With HSE06+D3, we obtain for Zr3Br2Cl4 [P3m1] a calculated Eg of 1.07 eV.
With r2SCAN, we obtain for Al4SrBaS8 [C222] (+1% biaxial strain in the (100) plane) an energy relative to the unstrained structure of 1.021 meV/atom and a direction-averaged in-plane stress σip (positive for tension) of 0.713 GPa.
Calculations on rutile-type RuO2 (+6.75% shear strain between [100] and [001]) with LDA (VWN) yield an electronic density of states near the Fermi level (within about 0.2 eV) of 0.599 states/eV per atom.
With r2SCAN, we obtain for ZnCuRhY3Mg3 [P-62c] a formation enthalpy of -0.41 eV/atom.
With HSEsol, we obtain for SnIn2ZnSb4 [Pmm2] a calculated Eg of 0.00 eV.
Calculations on TiIr2 [Cmmm] with OFR2 yield a mean atomic volume of 14.4 Å³ per atom.
Calculations on YAsTe [Pnma] with r2SCAN yield a mean atomic volume of 25.7 Å³ per atom.
Calculations on In5PtHf [P4/mmm] with PBEsol yield a C33 of 131.3 GPa, a C44 of 21.88 GPa, a Poisson's ratio (Voigt–Reuss–Hill average) of 0.374, a longitudinal acoustic velocity (polycrystalline average) of 3.472 km/s, a speed of sound (shear waves, polycrystal) of 1.557 km/s and a θD^el of 187.5 K.
Calculations on Ta7YO19 [P-6c2] (+1% biaxial strain in the (0001) plane) with r2SCAN yield an energy relative to the unstrained structure of 3.448 meV/atom and a direction-averaged in-plane stress σip (positive for tension) of 4.351 GPa.
With BEEF-vdW, we obtain for LuZn4 [I4/mmm] a mean atomic volume of 17.8 Å³ per atom.
Calculations on BiLi2TlCl6 [R-3] (at 0.5 GPa) with r2SCAN yield a hole effective mass (harmonic mean over directions) of 0.803 mₑ.
With r2SCAN, we obtain for Al2CoY [Cmcm] a θD^el of 418.1 K.
With r2SCAN, we obtain for chalcopyrite ZnGeP2 a mean atomic volume of 19.9 Å³ per atom. Experiment gives it a volume of 20.05 Å³/atom (diffraction).
With HSE06, we obtain for Ir9TaV2 [P4/mmm] a mean atomic volume of 14.0 Å³ per atom.
Calculations on Ni4MnV5 [P4/mmm] with r2SCAN (remark: doubtful) yield a magnetization M of 0.24 μB per atom.
Calculations on GaInSTe [Ima2] with PBE0 yield a mean atomic volume of 28.2 Å³ per atom.